V₃Na₃O₈ [C2/c] was studied in r2SCAN+U, where its theoretical direct gap E_g^dir equals 1.55 eV. Within DFT-HSE06, strontium vanadate chlorapatite (Sr₅V₃O₁₂Cl) is found to have a theoretical direct gap E_g^dir of 5.64 eV and a theoretical fundamental gap including spin–orbit effects of 5.59 eV. Within r2SCAN+U, V₃GaO₉ [C2/c] is found to have a theoretical direct gap E_g^dir of 2.90 eV. Within DFT-HSE06, VAcO₄ [I4₁/amd] is found to have a theoretical direct gap E_g^dir of 4.75 eV. VFeSbO₆ [P4₂nm] was studied in r2SCANh, where its theoretical direct gap E_g^dir equals 2.37 eV, its D_calc equals 5.70 g/cm^3 and its ΔE vs. competing phases equals 1 meV atom⁻¹. GaMg₂PN₄ [Pmn2₁] was studied in DFT-HSE06, where its theoretical direct gap E_g^dir equals 4.07 eV, its D_calc equals 3.89 g/cm^3 and its ΔE vs. competing phases equals 32 meV atom⁻¹. InBiS₂ [P2₁/m] was studied in DFT-HSE06, where its theoretical direct gap E_g^dir equals 0.22 eV. In₂TeS₂ [I4₁md] was studied in DFT-HSE06, where its theoretical direct gap E_g^dir equals 2.51 eV. Within DFT-HSE06, Bi₂OS₂ [P4/nmm] is found to have a theoretical direct gap E_g^dir of 1.28 eV. In experiments on it, the band gap is 0.99 eV (tetragonal layered, CeOBiS2 type, powder, diffuse reflectance). arsenopyrite-type RuSbTe [P2₁/c] was studied in DFT-HSE06, where its theoretical direct gap E_g^dir equals 1.57 eV and its theoretical fundamental gap including spin–orbit effects equals 1.43 eV. When it is measured, the band gap is 0.5 eV and the band gap is 0.5 eV (thermal gap, from data above 500 K, resistivity vs temperature). HfSeS [P3m1] was studied in DFT-HSE06, where its theoretical direct gap E_g^dir equals 2.45 eV. Gd2GaSbO7 [Imma] was studied in DFT-HSE06, where its theoretical direct gap E_g^dir equals 4.23 eV. Within DFT-HSE06, triclinic nickel metavanadate is found to have a theoretical direct gap E_g^dir of 3.18 eV. Cu₂AgAsS₄ [I4̄2m] was studied in DFT-HSE06, where its theoretical direct gap E_g^dir equals 1.46 eV, its theoretical fundamental gap including spin–orbit effects equals 1.45 eV, its D_calc equals 4.60 g/cm^3 and its ΔE vs. competing phases equals 0 meV atom⁻¹. NbBa₂TlO₆ [C2/m] was studied in DFT-HSE06, where its theoretical direct gap E_g^dir equals 3.75 eV and its theoretical fundamental gap including spin–orbit effects equals 3.51 eV. Sc₄C₃ [I4̄3d] was studied in DFT-HSE06, where its theoretical direct gap E_g^dir equals 1.01 eV. Within DFT-HSE06, double perovskite barium zinc tungstate is found to have a theoretical direct gap E_g^dir of 4.56 eV and a theoretical fundamental gap including spin–orbit effects of 4.46 eV. Al₅AgS₈ [P4̄] was studied in DFT-HSE06, where its theoretical direct gap E_g^dir equals 3.05 eV. Within DFT-HSE06, Ga₂Ag₂SeS₃ [C2] is found to have a theoretical direct gap E_g^dir of 2.03 eV. ilmenite-type zinc metatitanate [R3̄] was studied in HSE06+D3, where its theoretical direct gap E_g^dir equals 4.91 eV, its D_calc equals 5.32 g/cm^3 and its ΔE vs. competing phases equals -4 meV atom⁻¹. As measured, it has a band gap of 3.06 eV and a density of 5.16 g/cm³. Within DFT-HSE06, ordered Mg₀.₄Zn₀.₆Se [C2] is found to have a theoretical direct gap E_g^dir of 2.83 eV, a theoretical fundamental gap including spin–orbit effects of 2.69 eV, a D_calc of 4.35 g/cm^3 and a ΔE vs. competing phases of 12 meV atom⁻¹. Sc₂TeS₂ [Fddd] was studied in DFT-HSE06, where its theoretical direct gap E_g^dir equals 0.68 eV. KO3 [I4/mcm] was studied in DFT-HSE06, where its theoretical direct gap E_g^dir equals 3.38 eV. Within DFT-HSE06, ZnCa₄O₅ [I4] is found to have a theoretical direct gap E_g^dir of 4.94 eV. Within DFT-HSE06, Al₂Si₂O₇ [C2/m] is found to have a theoretical direct gap E_g^dir of 7.35 eV, a D_calc of 3.45 g/cm^3 and a ΔE vs. competing phases of 94 meV atom⁻¹. Experiment gives Al2Si2O7 (metakaolinite) a density of 2.6 g/cm³ (298 K). MgP₂ [Pna2₁] was studied in DFT-HSE06, where its theoretical direct gap E_g^dir equals 2.30 eV. Within r2SCANh, Li5InS4 [P21/m] is found to have a theoretical direct gap E_g^dir of 3.67 eV, a D_calc of 2.59 g/cm^3 and a ΔE vs. competing phases of 44 meV atom⁻¹. GaZnAgTe₃ [C222₁] was studied in DFT-HSE06, where its theoretical direct gap E_g^dir equals 1.46 eV. Within DFT-r2SCAN, SrNb2O4 [Pbcm] is found to have a theoretical direct gap E_g^dir of 1.66 eV. Within DFT-HSE06, corundum-type gallium(III) oxide is found to have a theoretical direct gap E_g^dir of 4.89 eV, a D_calc of 6.47 g/cm^3 and a ΔE vs. competing phases of 29 meV atom⁻¹. As measured, it has a smallest direct gap of 5.3 eV (α (corundum)) and a density of 6.44 g/cm³ (α, X-ray density). IrLa₂O₆ [P4₂/mnm] was studied in DFT-r2SCAN, where its theoretical direct gap E_g^dir equals 0.78 eV. Within DFT-r2SCAN, K3InSb2 [Ibam] is found to have a theoretical direct gap E_g^dir of 1.22 eV.